Computed values

HgNa4P2 in R-3m, #166 by r²SCAN -> lattice constant a 4.978 Å, lattice constant c 25.55 Å, density 3.222 g/cm³, mean distance to the nearest neighbour 2.688 Å; vs lab value: a = 5.008, c = 25.447 Å (diffraction)